First-principles data

Formula  Space group  Case  Functional  Remark  Result  experiment
HfWN2  Pmm2  S substituting for N (next to 4 Hf and 2 W), 1 in 16  optB88-vdW  -  D(E) averaged from about 0.4 eV below to about 0.4 eV above EF 0.123 states/eV per atom  -
Ru2Pt  R32  Cu substituting for Ru (next to 6 Pt and 6 Ru), 1 in 16  DFT-LDA  doubtful: it includes the strain energy of another functional's geometry  substitution energy E_sub 0.52 eV  -
monoclinic LiTaO3  C2/m  -  GGA-PBE  -  density ρ 6.282 g/cm³; average nearest-neighbor distance 1.994 Å; cell length a 5.110 Å; length of lattice vector b 9.684 Å; unit cell dimension c 5.142 Å; cell angle beta (conventional cell) 101.4 degrees  LiTaO3 (R3c): density = 7.454 g/cm³
WMoC2  P-3m1  O substituting for C, 1 in 18  GGA-PBE  -  D(E) averaged from about 0.4 eV below to about 0.4 eV above EF 0.263 states/eV per atom  -
face-centered cubic Cu  -  -  rVV10  -  D(E) averaged from about 0.2 eV below to about 0.2 eV above EF 0.305 states/eV per atom; average Fermi velocity 10.92 10⁵ m/s  -
orthorhombic Cu4In3Sn  Pmm2  -  PET-OMat-S (machine-learned potential)  -  average volume per atom 18.3 Å³ per atom  -
HfO2  -  slab model of the (100) surface, thickness ~10 Å, S replacing the outermost O atoms  HSE06@PBE  -  electron affinity (EA) 4.18 eV  -
HfTiBN  R3m  neutral Ti vacancy, 28-atom cell, from the pure elements  PET-OMat-S (machine-learned potential)  -  E_f 4.42 eV  -
InGaP2  Pmn21  (100) surface, 6.0 Å film  HSE06@PBE  -  theoretical band gap 1.17 eV  bulk InGaP2 (alloy, F-43m): band gap = 1.9 eV (295 K)
BaTiO3  Pmm2  Nb substituting for Ti, under -1% of biaxial strain in the (100) plane, 25% Nb  GGA-PBEsol  doubtful  net μ_spin per cell 0.243 Bohr magnetons; maximum spin magnetic moment on a single atom 0.042 Bohr magnetons  -
monoclinic Sn4HfGe3N8  Pm  -  optB88-vdW  -  average volume per atom 15.4 Å³ per atom  -
orthorhombic ordered ZnS0.6Se0.2Te0.2  Imm2  (100)-oriented surface, 5.9 Å slab  HSE06 hybrid DFT  -  theoretical band gap 2.23 eV  -
tetragonal Fe2B  I4/mcm  (101)-oriented surface, 4.8 Å slab  GGA-PBE  -  vacuum work function 3.95 eV  Fe2B (I4/mcm): work function = 3.3 eV
monoclinic ordered Ta0.5Nb0.5Mo0.5W0.5As4  Cm  -  GGA-PBE  -  D(E) averaged from about 0.4 eV below to about 0.4 eV above EF 0.334 states/eV per atom  -
NiFe  P-6m2  (11-20) surface, 6.2 Å film  GGA-PBEsol  doubtful  spin polarization ratio near the Fermi energy -67.00 %  -
FeSi-type RuSi  -  (001)-oriented surface, 9.4 Å slab  RPBE  doubtful: it includes the strain energy of another functional's geometry  surface formation energy 1.89 J m⁻²  -
rhombohedral ordered SnS0.5Se0.5  R-3m  (11-20)-oriented surface, 4.1 Å slab  GGA-PBEsol  -  electron affinity (EA) 3.63 eV  -
hexagonal Hf2S  P63/mmc  phosphorus replacing sulfur, 1 in every 8 substituted  GGA-PBE  -  substitution energy E_sub 0.45 eV  -
rhombohedral NaBiF4  R-3m  (11-20)-oriented surface, 6.0 Å slab  PET-OMAD-S (machine-learned potential)  -  surface formation energy 0.36 J m⁻²  -
rhombohedral RuCuAl4  R-3m  tin replacing aluminum (10-fold site), 1 in every 16 substituted  r2SCAN meta-GGA  -  D(E) averaged from about 0.4 eV below to about 0.4 eV above EF 0.364 states/eV per atom  -
monoclinic Fe3Ni4  C2/m  -  EAM (force field)  -  bulk modulus K 225 GPa  -
HfZrN2O  Cm  -  GGA-PBEsol  doubtful  me* 2.35 m_e  -
monoclinic ordered InP0.25As0.5Sb0.25  Pm  neutral indium monovacancy (next to 3 As and 1 Sb), supercell size: 32 atoms  GGA-PBEsol  -  mean outward relaxation of the nearest neighbours around the defect -0.637 Å; largest displacement of a host atom 2.250 Å  -
cubic Li6CdCl8  Fm-3m  -  GGA-PBE  -  bulk modulus K 28 GPa  -
trigonal TiCrAlC  P-3m1  (10-10)-oriented surface, 7.7 Å slab  GGA-PBE  doubtful  average nearest-neighbor distance 2.148 Å; slab thickness d between the centres of the outermost atoms 6.799 Å; shortest interatomic distance 1.903 Å  -
trigonal BaSr2O3  P-3m1  (10-10)-oriented surface, 6.4 Å slab  HSE06@PBE  -  IP 2.61 eV  -
trigonal ordered W0.5Mo0.5N  P3m1  (11-20)-oriented surface, 4.4 Å slab  GGA-PBEsol  -  surface formation energy 1.62 J m⁻²  -
monoclinic Li2VO3  Cc  (010)-oriented surface, 12.7 Å slab  r2SCAN meta-GGA  -  vacuum work function 4.97 eV  -
tetragonal CaMgF4  I41md  gold replacing calcium, 1 in every 4 substituted  r2SCAN meta-GGA  -  cell length a 6.874 Å; unit cell dimension c 6.713 Å; doped-site bond distance d_avg, averaged over the 6 nearest neighbours 2.271 Å; volumetric strain based on volume per atom -0.312 %  -
Nb3WSe4S4  P1  -  vdW-DF-C09  doubtful  D(E) averaged from about 0.4 eV below to about 0.4 eV above EF 0.560 states/eV per atom  -
trigonal ScInAlN3  P3m1  -  SevenNet-0+D3(BJ) (machine-learned potential)  -  average volume per atom 10.8 Å³ per atom  -
InGaAlSb3  Imm2  neutral Al vacancy, under +2% of biaxial strain in the (100) plane ({100} on the underlying tetragonal axes), 30-atom cell  GGA-PBEsol  -  mean outward relaxation of the nearest neighbours around the defect -0.342 Å; largest displacement of a host atom 0.361 Å  -